Calculated properties

At the DFT-HSE06 level, ScNbO4 (C2) shows a calculated bandgap energy of 3.72 eV. Measurements on ScNbO4 (monoclinic wolframite-type, P2/c) find a band gap of 4.8 eV (powder, UV-vis diffuse reflectance).